{"compound": "Cs2LiScBr6", "space_group": "P-6m2", "method": "r2SCAN+rVV10", "volume [Å³/atom]": 32.4}
{"compound": "GaAuO2", "space_group": "No. 166", "method": "r2SCAN+rVV10", "volume [Å³/atom]": 11.9}
{"compound": "ZnNi4B4", "space_group": "No. 59", "method": "DFT (r2SCAN)", "volume [Å³/atom]": 8.6}
{"compound": "bismuth oxyselenide (Bi2O2Se)", "space_group": "No. 139", "method": "r2SCAN+rVV10", "volume [Å³/atom]": 18.3, "lab value": "volume 18.49 Å³/atom (diffraction)"}
{"compound": "Fe2ErB2", "space_group": "No. 139", "system": "spin-restricted", "method": "DFT (r2SCAN)", "volume [Å³/atom]": 11.8, "lab value": "Fe2ErB2 (I4/mmm): volume 11.60 Å³/atom (diffraction)"}
{"compound": "ScRbS2", "space_group": "No. 166", "method": "r2SCAN+rVV10", "volume [Å³/atom]": 24.0, "lab value": "volume 23.98 Å³/atom (293 K, diffraction)"}
{"compound": "AlNd2O3N", "space_group": "No. 107", "method": "DFT (r2SCAN)", "volume [Å³/atom]": 12.3, "lab value": "volume 12.28 Å³/atom (diffraction)"}
{"compound": "PbCa3S4", "space_group": "No. 47", "method": "DFT (r2SCAN)", "volume [Å³/atom]": 24.1}
{"compound": "NaSiCN3", "space_group": "No. 29", "method": "DFT (r2SCAN)", "volume [Å³/atom]": 12.7}
{"compound": "CuSrC", "space_group": "No. 12", "method": "DFT (r2SCAN)", "volume [Å³/atom]": 20.5}
{"compound": "double perovskite NbLa2LiO6", "method": "DFT (r2SCAN)", "volume [Å³/atom]": 12.9}
{"compound": "BaCdZnO3", "space_group": "Imm2", "method": "DFT (r2SCAN)", "volume [Å³/atom]": 14.8}
{"compound": "Er8Li2H8S9", "space_group": "No. 166", "method": "DFT (r2SCAN)", "volume [Å³/atom]": 14.5}
{"compound": "Ga2CuTi", "space_group": "No. 123", "method": "DFT (PBE)", "volume [Å³/atom]": 14.7}
{"compound": "IrTbSb", "space_group": "No. 216", "method": "DFT (r2SCAN)", "volume [Å³/atom]": 23.4}
{"compound": "SnNi2Pu2", "space_group": "No. 127", "method": "DFT (r2SCAN)", "volume [Å³/atom]": 19.8}
{"compound": "BaOs2Al9", "space_group": "P6/mmm", "method": "DFT (r2SCAN)", "volume [Å³/atom]": 19.6}
{"compound": "Hg2Cs3F7", "space_group": "No. 139", "method": "DFT (r2SCAN)", "volume [Å³/atom]": 21.0}
{"compound": "SrPtAl", "space_group": "P4/nmm", "method": "r2SCAN+rVV10", "volume [Å³/atom]": 23.1}
{"compound": "TiRb4O4", "space_group": "No. 114", "method": "DFT (r2SCAN)", "volume [Å³/atom]": 21.2}
{"compound": "calcium tellurite (CaTeO3)", "space_group": "No. 148", "method": "HSE06+D3", "volume [Å³/atom]": 16.5, "lab value": "CaTeO3 (P-1): volume 16.45 Å³/atom (275 K, diffraction)"}
{"compound": "ZrGaSbO6", "space_group": "No. 149", "method": "DFT (r2SCAN)", "volume [Å³/atom]": 11.4}
{"compound": "zirconium nitride fluoride (ZrNF)", "space_group": "No. 129", "method": "r2SCAN+rVV10", "volume [Å³/atom]": 13.1}
{"compound": "AuAgAc2", "space_group": "No. 225", "method": "DFT (PBE)", "volume [Å³/atom]": 30.5}